First-principles data

HSE06 run on trigonal RbAg2FeV2O8 (P-3) finished: largest sphere-integrated Fe moment magnitude = 4.08 μB [experiment: ordered moment = 3.3 μB (for Fe, 1.5 K, neutron powder diffraction)]
HSE06 run on monoclinic BiMgCrO5 (P21/c) finished: largest sphere-integrated Cr moment magnitude = 0.78 μB
HSE06 run on orthorhombic Cs3Pt2O4 (Cmcm) finished: largest sphere-integrated Pt moment magnitude = 0.30 μB, largest sphere-integrated O moment magnitude = 0.10 μB
HSE06 run on La3Fe2P2N3 (I4/mmm) finished: largest sphere-integrated Fe moment magnitude = 2.19 μB
HSE06 run on ZnPtAsO6 (P-31c) finished: largest sphere-integrated Pt moment magnitude = 0.22 μB, largest sphere-integrated O moment magnitude = 0.12 μB
HSE06 run on Rb4PdSbCl12 (P4/mmm) finished: largest sphere-integrated Sb moment magnitude = 0.19 μB
HSE06 run on monoclinic Cs2TaW3O12 (C2) finished: largest sphere-integrated W moment magnitude = 0.36 μB
HSE06 run on C4H8N2NiO6 (P21/c) finished: largest sphere-integrated Ni moment magnitude = 1.73 μB
HSE06 run on PbMnH2Cl8 (C2/m) finished: largest sphere-integrated Mn moment magnitude = 3.13 μB
HSE06 run on monoclinic Cs2UBr4F2 (C2/m) finished: largest sphere-integrated U moment magnitude = 1.59 μB
HSE06 run on tetragonal NiSb2O4 (P42/mbc) finished: largest sphere-integrated Ni moment magnitude = 1.72 μB
HSE06 run on Rb2TlMnCl6 (P-1) finished: largest sphere-integrated Mn moment magnitude = 4.33 μB
HSE06 run on monoclinic CrF4 (P21/c) finished: largest sphere-integrated Cr moment magnitude = 1.61 μB
HSE06 run on trigonal TlPbCeCl6 (P-31c) finished: largest sphere-integrated Ce moment magnitude = 0.98 μB
HSE06 run on Cd2MnPuO6 (R-3) finished: largest sphere-integrated Pu moment magnitude = 3.56 μB, largest sphere-integrated Mn moment magnitude = 2.75 μB
HSE06 run on rhombohedral SrMn2(PO4)2 (R-3) finished: largest sphere-integrated Mn moment magnitude = 4.22 μB